Crystal; Space group; System; Theory; Result; observed
N-Nb2O5; -; (001)-plane biaxial strain: -2.4%; hybrid DFT (HSE06); "cell parameter a 27.97 angstrom; b-axis length 3.694 angstrom; c 17.66 angstrom; ρ 4.683 g/cc; nearest-neighbor distance averaged over all atoms 1.833 angstrom; minimum distance from O to its nearest neighbors 1.732 angstrom"; unstrained Nb2O5 (phase not stated): density 4.47 g/cm³
C28H22O2S4; #14; at p = 1 GPa; r2SCAN+D3(BJ); "cell parameter a 10.45 angstrom; b-axis length 5.335 angstrom; c 20.11 angstrom; ρ 1.562 g/cc; nearest-neighbor distance averaged over all atoms 1.191 angstrom; minimum distance from H to its nearest neighbors 1.077 angstrom"; C28H22O2S4 (P21/c): a = 10.771, b = 5.514, c = 20.877 Å (single crystal, 293 K, single-crystal X-ray diffraction, on the paper's own axes)
MoIr8; #139; -; DFT (PBEsol); "cell parameter a 8.147 angstrom; c 3.834 angstrom; ρ 21.32 g/cc; nearest-neighbor distance averaged over all atoms 2.682 angstrom"; -
Sc2IrCoGa4; #38; (001)-plane biaxial strain: -2%; DFT (r2SCAN); "cell parameter a 6.457 angstrom; b-axis length 4.005 angstrom; c 9.728 angstrom; ρ 8.184 g/cc; nearest-neighbor distance averaged over all atoms 2.523 angstrom; minimum distance from Ir to its nearest neighbors 2.518 angstrom"; -
MoP2; #36; uniaxial [100] strain of +0.75%; DFT (r2SCAN); "cell parameter a 3.186 angstrom; b-axis length 11.18 angstrom; c 4.991 angstrom; ρ 5.897 g/cc; nearest-neighbor distance averaged over all atoms 2.268 angstrom; minimum distance from P to its nearest neighbors 2.159 angstrom"; MoP2 (Cmc21): a = 3.13, b = 11.12 Å (single crystal, single-crystal X-ray diffraction, on the paper's own axes)
PdPtNiTe6; P312; -; DFT (PBEsol); "cell parameter a 6.885 angstrom; c 5.125 angstrom; ρ 8.884 g/cc; nearest-neighbor distance averaged over all atoms 2.609 angstrom"; -
Ge6SSeTe4; #164; -; DFT (r2SCAN); "cell parameter a 4.120 angstrom; c 20.11 angstrom; ρ 5.937 g/cc; nearest-neighbor distance averaged over all atoms 2.886 angstrom"; -
Ni5S5O3; #8; -; DFT (r2SCAN); "cell parameter a 10.33 angstrom; b-axis length 6.248 angstrom; c 5.310 angstrom; ρ 4.875 g/cc; nearest-neighbor distance averaged over all atoms 2.020 angstrom; conventional unit cell angle β 94.30 degrees"; -
chalcopyrite ZnSnSb2; -; uniaxial [110] strain of +0.8%; DFT (r2SCAN); "cell parameter a 6.336 angstrom; c 12.62 angstrom; ρ 5.605 g/cc; nearest-neighbor distance averaged over all atoms 2.693 angstrom; minimum distance from Zn to its nearest neighbors 2.646 angstrom; maximum distance from Zn to its first-shell neighbors 2.653 angstrom"; unstrained ZnSnSb2 (chalcopyrite, I-42d): a = 6.273, c = 12.546 Å (298 K), density 5.752 g/cm³ (X-ray)
SnGe4SSe4; R3m; -; r2SCAN+rVV10; "cell parameter a 3.936 angstrom; c 52.07 angstrom; ρ 5.398 g/cc; nearest-neighbor distance averaged over all atoms 2.651 angstrom"; -
TiNb5NiPt; #25; -; DFT (r2SCAN); "cell parameter a 5.095 angstrom; b-axis length 5.114 angstrom; c 5.087 angstrom; ρ 9.599 g/cc; nearest-neighbor distance averaged over all atoms 2.599 angstrom; minimum distance from Pt to its nearest neighbors 2.820 angstrom"; -
Al2Ga3N3As2; C2; -1.5% biaxial strain in the (001) plane; hybrid DFT (HSE06); "cell parameter a 10.63 angstrom; b-axis length 4.834 angstrom; c 7.750 angstrom; ρ 5.251 g/cc; nearest-neighbor distance averaged over all atoms 2.030 angstrom; minimum distance from Ga to its nearest neighbors 1.977 angstrom"; -
Cs2KTiF6; #225; (111)-plane biaxial strain: -0.75%; DFT (r2SCAN); "cell parameter a 9.080 angstrom; ρ 4.143 g/cc; nearest-neighbor distance averaged over all atoms 2.284 angstrom; minimum distance from Ti to its nearest neighbors 1.983 angstrom; maximum distance from Ti to its first-shell neighbors 1.983 angstrom; lattice strain perpendicular to the (111) planes 1.006 %"; unstrained Cs2KTiF6 (Fm-3m): a = 9.115 Å (diffraction)
A7 P; #166; uniaxial [1-100] strain of -1%; r2SCAN+D3(BJ); "cell parameter a 3.417 angstrom; c 9.060 angstrom; ρ 3.346 g/cc; nearest-neighbor distance averaged over all atoms 2.271 angstrom; minimum distance from P to its nearest neighbors 2.271 angstrom; maximum distance from P to its first-shell neighbors 2.290 angstrom"; unstrained P (molecular P4): density 1.82 g/cm³
CsAuF4; #123; -; DFT (r2SCAN); "cell parameter a 4.288 angstrom; c 6.405 angstrom; ρ 5.723 g/cc; nearest-neighbor distance averaged over all atoms 2.248 angstrom"; -
In2GaAlN4; #38; uniaxial [100] strain of +0.5%; hybrid DFT (HSE06); "cell parameter a 3.330 angstrom; b-axis length 6.631 angstrom; c 9.452 angstrom; ρ 6.084 g/cc; nearest-neighbor distance averaged over all atoms 1.984 angstrom; minimum distance from Ga to its nearest neighbors 1.963 angstrom"; -
Fe3AlInSi3; #2; (001)-plane biaxial strain: +2%; hybrid DFT (HSE06); "cell parameter a 4.658 angstrom; b-axis length 6.541 angstrom; c 7.584 angstrom; ρ 6.314 g/cc; nearest-neighbor distance averaged over all atoms 2.312 angstrom; minimum distance from Fe to its nearest neighbors 2.227 angstrom"; -
C6H4Br2S; #14; at p = 1.5 GPa; HSE06+D3; "cell parameter a 9.466 angstrom; b-axis length 6.996 angstrom; c 11.10 angstrom; ρ 2.583 g/cc; nearest-neighbor distance averaged over all atoms 1.292 angstrom; minimum distance from C to its nearest neighbors 1.078 angstrom"; C6H4Br2S (P21/c): a = 9.684, b = 7.238, c = 11.484 Å (single crystal, 173 K, single-crystal X-ray diffraction, on the paper's own axes)
LuAlH6; #166; at p = 4 GPa; hybrid DFT (HSE06); "cell parameter a 6.051 angstrom; c 5.834 angstrom; ρ 5.601 g/cc; nearest-neighbor distance averaged over all atoms 1.754 angstrom; minimum distance from Lu to its nearest neighbors 2.199 angstrom; maximum distance from Lu to its first-shell neighbors 2.246 angstrom"; -
TiRu2MoN4; P-3m1; at 3 GPa; DFT (r2SCAN); "cell parameter a 2.877 angstrom; c 11.01 angstrom; ρ 8.460 g/cc; nearest-neighbor distance averaged over all atoms 2.114 angstrom; minimum distance from Mo to its nearest neighbors 2.145 angstrom; maximum distance from Mo to its first-shell neighbors 2.145 angstrom"; -
RePd6Au2; #12; (010)-plane biaxial strain: -0.5%; DFT (r2SCAN); "cell parameter a 8.790 angstrom; b-axis length 3.988 angstrom; c 8.304 angstrom; ρ 14.69 g/cc; nearest-neighbor distance averaged over all atoms 2.714 angstrom; minimum distance from Pd to its nearest neighbors 2.693 angstrom"; -
Cd3Sn2Se2Te3; #12; (001)-plane biaxial strain: +1.5%; DFT (r2SCAN); "cell parameter a 14.40 angstrom; b-axis length 4.392 angstrom; c 10.48 angstrom; ρ 6.525 g/cc; nearest-neighbor distance averaged over all atoms 2.870 angstrom; minimum distance from Cd to its nearest neighbors 2.822 angstrom"; -
PtSnSe3; #12; -; r2SCAN+rVV10; "cell parameter a 15.60 angstrom; b-axis length 3.748 angstrom; c 9.687 angstrom; ρ 6.816 g/cc; nearest-neighbor distance averaged over all atoms 2.487 angstrom; conventional unit cell angle β 108.6 degrees"; -
Hf2GeSiO8; #82; (001)-plane biaxial strain: +0.5%; DFT (r2SCAN); "cell parameter a 4.803 angstrom; c 10.41 angstrom; ρ 8.103 g/cc; nearest-neighbor distance averaged over all atoms 1.785 angstrom; minimum distance from Si to its nearest neighbors 1.662 angstrom; maximum distance from Si to its first-shell neighbors 1.662 angstrom"; -